Computed values

- MgCd₃S₂Se₂ (Fmm2): r2SCAN+D3(BJ) mean atomic volume 25.9 Å^3/atom
- Ac₂AlInTe₄ (Pm): PET-OMat-S (machine-learned potential) arithmetic mean of the Voigt and Reuss shear moduli 23.30 GPa, Hill-averaged Young's modulus 58.71 GPa, maximum phonon frequency at Γ (simulation cell) 260.2 cm^-1, Voigt-Reuss-Hill Poisson ratio ν_VRH 0.260, polycrystalline P-wave velocity 3.218 km/s, transverse elastic wave velocity in the polycrystal 1.833 km/s
- Mo₂C (Pnnm): DFT-r2SCAN mean atomic volume 12.4 Å^3/atom
- CrCl3 (R-3c), on the lattice of MoCl3: DFT-PBEsol (remark: without LO-TO splitting) ω_max(Γ) 312 cm^-1
- Mg₃BN₃ (P4/mmm), Pmmm initial structure: DFT-PBEsol mean atomic volume 10.7 Å^3/atom [experiment: Mg3BN3 (P63/mmc): volume = 12.46 Å³/atom (diffraction)]
- rutile VO₂ (P4₂/mnm), 2.5 GPa: HSE12s mean atomic volume 9.5 Å^3/atom [experiment: VO2 (P42/mnm) at ambient pressure: volume = 9.77 Å³/atom (diffraction)]
- Cs₂ZrF₆ (P-3m1): DFT-PBEsol lowest optical phonon frequency at Γ (imaginary shown as negative) 50.57 cm^-1, average high-frequency dielectric constant 2.369, long-wavelength refractive index n_∞ averaged over polarisation directions 1.539, linear birefringence (e-ray index minus o-ray index) -0.027
- TaRuCo (P6₃/mmc), +3% [0001] uniaxial strain, lateral dimensions fixed: DFT-PBEsol (remark: without LO-TO splitting) ω_max(Γ) 251 cm^-1
- In₄AlGaP₂Sb₄ (P1): DFT-r2SCAN mean atomic volume 29.7 Å^3/atom
- Lu₂SbO₂ (I4/mmm): OFR2 formation energy from the elements -2.76 eV/atom
- In4AlAs5 (R3m): DFT-PBEsol bulk modulus K 58 GPa
- W₂MoSi (P4₂/mmc): DFT (LDA) calculated band gap E_g 0.00 eV
- Rb2CrF5 (P4/mmm), +4.5% biaxial strain in the (001) plane: DFT-HSE06 mean atomic volume 21.0 Å^3/atom [experiment: unstrained Rb2CrF5 (Pnma): volume = 16.11 Å³/atom (diffraction)]
- Pb₄SSe₂Te (P4/mmm), (001) biaxial strain, ε = +1%: DFT-r2SCAN strain component in the direction normal to (001) -0.167 %
- Au₂InSn₂Sb (P-4m2): DFT-HSE06 calculated band gap E_g 0.00 eV
- Nb₂VMo (Fm-3m): BEEF-vdW elastic stiffness coefficient c44 28.87 GPa, Voigt-Reuss-Hill Poisson ratio ν_VRH 0.398, polycrystalline P-wave velocity 5.429 km/s, transverse elastic wave velocity in the polycrystal 2.235 km/s, elastic-constant Debye temperature T_D 296.3 K